DFT results

| crystal | symmetry | case | method | remark | result | experiment |
|---|---|---|---|---|---|---|
| ordered Mg$_{0.8}$Zn$_{0.2}$O | C2/m | (100) facet, 8.6 Å slab | MACE-MPA-0 (machine-learned potential) | - | surface energy σ 2.62 J m⁻² | - |
| CuNi$_3$ | - | slab model of the (111) surface, thickness of about 8 Å, with substitution of the outermost Cu by Pt | r²SCAN | - | net magnetic moment μ 0.60 μ_B/atom | - |
| ScInO3 | R-3 | (11-20) surface, 10.7 Å film | r²SCAN | - | ionization potential 6.80 eV | - |
| Si$_8$Ge$_3$C$_3$Sn$_2$ | P3m1 | - | DFT-LDA | doubtful: it includes the strain energy of another functional's geometry | enthalpy of formation 0.52 eV per atom | - |
| PbSn | R$\bar{3}$m | (11$\bar{2}$0) facet, 8.5 Å slab | GGA-PBE | - | density of electronic states g(E) within roughly 0.2 eV on either side of the Fermi level 0.375 states/eV per atom | - |
| ordered NiGe$_{0.5}$Si$_{0.5}$ | Pmm2 | (110) facet, 9.0 Å slab | GGA-PBE | - | electron work function 4.49 eV | - |
| Mg3Cu5 | C222 | neutral Mg vacancy (next to 10 Cu and 2 Mg), 32-atom cell, Mg-rich | GGA-PBEsol | - | formation energy E$_f$ 1.26 eV | - |
| Zr$_2$N | P4$_2$/mnm | (001) facet, 6.6 Å slab | vdW-DF-cx | - | electron work function 3.19 eV | - |
| ZrO2 | Pca21 | (100) surface, 7.9 Å film | DFT-LDA | doubtful: it includes the strain energy of another functional's geometry | surface energy σ 1.66 J m⁻² | ZrO2 (amorphous): mean surface energy = 0.7 J/m² (surface enthalpy, derived from calorimetric data) |
| ordered In$_{0.5}$Al$_{0.5}$Sb | P$\bar{4}$m2 | neutral aluminum-site vacancy, 32 atoms/cell | DFT-LDA | - | average outward displacement of the defect's nearest neighbors -0.404 angstrom; largest displacement magnitude among host-lattice atoms 0.408 angstrom | - |
| FeCu | P4/mmm | - | PW91 | - | net magnetic moment μ 1.38 μ_B/atom | FeCu (alloy, Fm-3m): saturation moment per atom = 1.162 μB (0 K, saturation magnetization) |
| hexagonal FeSe | P6$_3$/mmc | bismuth on the selenium site, 1 of 16 replaced | LAK | - | density of electronic states g(E) within roughly 0.4 eV on either side of the Fermi level 0.882 states/eV per atom; spin polarization near the Fermi level -51.61 %; cell spin magnetic moment 54.05 μ_B; largest local magnetic moment (spin contribution) 3.303 μ_B | - |